Calculations on Ni<sub>3</sub>CdZn<sub>2</sub> (P4/mmm, No. 123) (compare: mixture) with GGA-PBEsol yield a volume in PBEsol of 12.43 Å³ per atom and a formation energy in PBEsol of -0.169 eV per atom.
Calculations on K<sub>2</sub>CN<sub>2</sub> (P2<sub>1</sub>, No. 4) with r²SCAN yield a density of 2.03 g/cm³, an energy above competing phases of 26 meV/atom and a cohesive energy of 4.35 eV/atom.
Calculations on Cu4SI2 (P21) with HSE yield a calculated band gap of 2.15 eV.
With GGA-PBEsol, we obtain for MgGa<sub>2</sub> (P-62m, No. 189) a logarithmic mean energy of the phonons that couple of 10.5 meV, a London penetration depth without defects of 40 nm, a coherence length without defects of 687 nm, a spread of the superconducting gap over the Fermi surface of 29 % and a product of λ and the phonons' mean square energy of 119 meV².
With r²SCAN, we obtain for RbBiS<sub>2</sub> (R-3m, No. 166) a magnetic moment of 0.00 μB/atom.
Calculations on scheelite-type BaWO<sub>4</sub> (I4<sub>1</sub>/a, No. 88) with r²SCAN yield a volume of 16.8 Å³/atom.
Calculations on MgRh<sub>3</sub>Al<sub>2</sub> (P-3m1, No. 164) with r²SCAN yield a magnetic moment of 0.00 μB/atom.
Calculations on RbAlO<sub>2</sub> (Fd-3m, No. 227) with r²SCAN yield a density of 3.71 g/cm³, an energy above competing phases of 21 meV/atom and a cohesive energy of 5.27 eV/atom.
Calculations on Heusler LaCu<sub>2</sub>In with linear response in PBEsol yield an electron-phonon coupling λ of 0.52.
Calculations on CaIr2P2 (I4/mmm) with r²SCAN yield a magnetic moment of 0.00 μB/atom.
Calculations on InAlCl<sub>6</sub> (C2, No. 5) with r2SCAN+rVV10 yield a magnetic moment of 0.00 μB/atom.
With r2SCAN, of the electrons alone, at long wavelengths, we obtain for CsBaLaF<sub>6</sub> (I4mm, No. 107) a refractive index of 1.522 and a birefringence of 0.020.
Calculations on BiB<sub>3</sub>O<sub>6</sub> (P2/c, No. 13) with r²SCAN yield an electronic permittivity of 3.39, a lowest optical vibration at Γ of 70 cm⁻¹ and a highest vibration at Γ, with the longitudinal shift of 1505 cm⁻¹. Measurements on BiB3O6 (monoclinic, C2) find an electronic permittivity of 3.3 (single crystal, along c, 300 K, polarized IR reflectivity).
Calculations on YInAl<sub>2</sub> (P4/mmm, No. 123) with GGA-PBEsol yield a phonon-limited resistivity at 300 K along the best direction of 9.03 μΩ cm, a ratio of the highest to the lowest resistivity by direction of 1.24, a phonon-limited resistivity at 77 K by Ziman's formula of 1.44 μΩ cm, a rise of the phonon-limited resistivity with temperature at 300 K of 0.37 % per K, a Drude lifetime of the electrons at 300 K of 13.5 fs and a plasma energy in PBEsol of 5.93 eV.
Calculations on Cu2Sb-type MnFeAs with r²SCAN yield a volume of 14.7 Å³/atom. Experiment gives it a volume of 14.00 Å³/atom (diffraction).
With r2SCAN+D4, we obtain for Bi2PoTe2 (R-3m) a magnetic moment of 0.00 μB/atom.
With r²SCAN, we obtain for YThSb<sub>2</sub> (R-3m, No. 166) a density of 7.53 g/cm³, an energy above competing phases of 3 meV/atom, a cohesive energy of 5.04 eV/atom and a states at Fermi level of 0.44 per eV per atom.
With HSE, we obtain for NaNbO<sub>3</sub> (R3m, No. 160) a calculated band gap of 3.73 eV. As measured, NaNbO3 (Pbcm) has a band gap of 3.48 eV.
Calculations on MgCN<sub>2</sub> (R-3m, No. 166) with HSE yield a calculated least direct gap of 5.90 eV.
With r2SCAN, for the best-conducting or the mean polarisation, we obtain for NbTe (Fm-3m, No. 225) (wavelength: 633, thickness: 10) an energy of the lowest plasmon for the best-conducting or the mean polarisation of 20.17 eV.
With a calculation of effective masses (r2SCAN on HSE06+D3's structure, without spin-orbit coupling), we obtain for HfZrSe<sub>6</sub> (Pm, No. 6) a hole mass in the lightest direction of 0.20 mₑ, a hole mass in the heaviest direction of 2.93 mₑ, a holes' distance to the next band at their edge of 0.35 eV, an electrons' least distance to the next band, among the states near their edge of 0.22 eV, a holes' least distance to the next band, among the states near their edge of 0.14 eV and a distance from the electrons' edge to the other spin's of 0.00 eV.
Calculations on TiSb<sub>12</sub>O<sub>20</sub> (I23, No. 197) with r²SCAN yield a volume of 15.1 Å³/atom.
Calculations on Bi2SnTe4 (R-3m) with r2SCAN+rVV10 yield a static dielectric constant of 122.0.
Calculations on Th<sub>2</sub>InH<sub>4</sub> (I4/mcm, No. 140) with r²SCAN yield a volume of 14.2 Å³/atom.
Calculations on Li<sub>2</sub>MgSb (F-43m, No. 216) with r²SCAN (remark: the magnetic order is undecided) yield a largest atomic moment of 0.18 μB, a magnetisation of 0.11 T, a size of the spin polarisation at Fermi level of 30 % and a lead of parallel spins over the best other order of 14 meV per magnetic atom.
Calculations on RbNaNb2O6 (Amm2) with DD-r2SCANH with spin-orbit coupling yield an excess of the least direct gap over the band gap by DD-r2SCANH of 0.45 eV.
With r2SCAN+rVV10, we obtain for InAl<sub>4</sub>Sb<sub>5</sub> (Imm2, No. 44) a volume of 30.2 Å³/atom.
With PBEsol, quasi-harmonic to first order, we obtain for PrB<sub>6</sub> (Pm-3m, No. 221) a mean linear thermal expansion from 300 to 1000 K by PBEsol of 8.5 10⁻⁶/K, a mean linear thermal expansion at 300 K by PBEsol of 6.5 10⁻⁶/K and a mean Grüneisen parameter at 300 K by PBEsol of 1.50. Experiment gives it a linear thermal expansion coefficient of 7.5 10⁻⁶/K (CaB6 type).
With r²SCAN, we obtain for tetragonal scheelite NbErO4 a volume of 12.0 Å³/atom.
With r²SCAN, we obtain for LaCdInGa<sub>2</sub> (I-4m2, No. 119) a magnetic moment of 0.00 μB/atom.
Calculations on NaLaS2 (I41/amd) with r2SCAN, at 300 K with vibrations yield a volume at 300 K with vibrations by r2SCAN of 26.05 Å³ per atom.
Calculations on Ti<sub>2</sub>O<sub>3</sub>(SO<sub>4</sub>) (F222, No. 22) with r2SCAN+rVV10 yield a volume of 12.9 Å³/atom.